First-principles data

DFT-r2SCAN run on Li2MgGeO4 (Pmn21) finished: average volume per atom = 10.8 Å³/atom
DFT-r2SCAN run on BiBO3 (P2_1/c) finished: average volume per atom = 13.1 Å³/atom [observed: volume = 13.07 Å³/atom (diffraction)]
r2SCAN+U run on La2ZnNiO6 (R-3) finished: average volume per atom = 11.5 Å³/atom
DFT-r2SCAN run on Mo16Ni31Ir (Fmm2) finished: average volume per atom = 12.1 Å³/atom
DFT-r2SCAN run on Zr5Sb3N (P6_3/mcm) finished: average volume per atom = 19.7 Å³/atom
DFT-r2SCAN run on La5Mo2O12 (C2/m) finished: average volume per atom = 15.3 Å³/atom
DFT-r2SCAN run on In8Al(AsF6)7F6 (R-3) finished: average volume per atom = 14.8 Å³/atom
DFT-r2SCAN run on SrTiN2 (P4/nmm) finished: average volume per atom = 14.5 Å³/atom